Computed values

* Mo2SSe2Te (Cm, #8), +2.4% uniaxial strain along [001]: PET-OMAD-S+D3(BJ) (machine-learned potential) volume per atom 19.3 Å³/atom
* FeCo2Ni (P4/mmm): SevenNet-l3i5 (machine-learned potential) bulk modulus K 462 GPa
* BaSrZr2O6 (Fm-3m): MACE-MPA-0 (machine-learned potential) bulk modulus K 153 GPa
* Y2CoGa8 (P4/mmm, #123), +2% uniaxial strain along [001]: GGA-PBE average strain perpendicular to the loading direction -0.445 %
* Pd5Mg3 (Pbam, #55): GGA-PBE volume per atom 15.8 Å³/atom
* CoAuSb4 (C2/m), on the lattice of CoAuBi4: rev-vdW-DF2 DOS within ~0.2 eV of E_F 0.628 states/eV per atom
* TiNbSiGe (Pmm2, #25), -2% biaxial strain in the (001) plane: r²SCAN volume per atom 15.4 Å³/atom
* B2NSb (R3m, #160): GGA-PBEsol (remark: without LO-TO splitting) highest Γ-point phonon frequency 974 cm^-1
* Ge3SSe2 (P-3m1, #164): MACE-MPA-0 (machine-learned potential) bulk modulus K 64 GPa
* beta1-V2H: PBE+rVV10L computed electronic band gap 0.00 eV [experiment: VH0.5 (alloy): band gap 0 eV (a metal, no gap)]
* trigonal Se: HSE computed electronic band gap 1.62 eV [experiment: band gap 1.8 eV (298 K)]
* ceria (CeO2): PBE+D3 volume per atom 13.4 Å³/atom [experiment: volume 13.19 Å³/atom (295 K, diffraction)]
* AlIn (P4/mmm): PET-OMat-S (machine-learned potential) (remark: doubtful: it relaxed to a cell whose proportions differ from the given one's by over 8%) bulk modulus K 48 GPa
* VWCN (P3m1, #156): GGA-PBE DOS within ~0.2 eV of E_F 0.203 states/eV per atom, Fermi-surface average of v_F 2.747 10⁵ m/s
* ScCl3, isolated sheet: HSE03 computed electronic band gap 5.23 eV
* BN (P6_3/mmc, #194), started as NiAs type: vdW-DF-cx (remark: doubtful: it includes the strain energy of another functional's geometry) relative energy E_rel (reference: Fmm2 structure) 1684 meV per atom
* beta-InSe (P6_3/mmc, #194): optB86b-vdW computed electronic band gap 0.29 eV [experiment: band gap 1.34 eV (12 K, photoluminescence)]
* Sr2CuO2I2, isolated sheet: PBE+D3(BJ) electron work function 5.96 eV
* GaScN2 (P-6m2): PBE0 computed electronic band gap 2.29 eV
* RbBr (Pm-3m, #221): DFT-LDA volume per atom 31.2 Å³/atom [experiment: RbBr (Fm-3m): volume 40.65 Å³/atom (diffraction)]
* ScInGaAlO6 (R3, #146), +3% biaxial strain in the (0001) plane: r²SCAN computed electronic band gap 3.20 eV
* W2Mo2S7Se, isolated sheet, +0.5% biaxial strain in its plane: GGA-PBE (remark: doubtful) ionisation energy 5.63 eV
* In2GaAl2Sb5 (Cm, #8): vdW-DF2 volume per atom 36.0 Å³/atom
* ScGaAl2Sb4 (Cm, #8): GGA-PBEsol (remark: doubtful) electron effective mass 0.31 m_0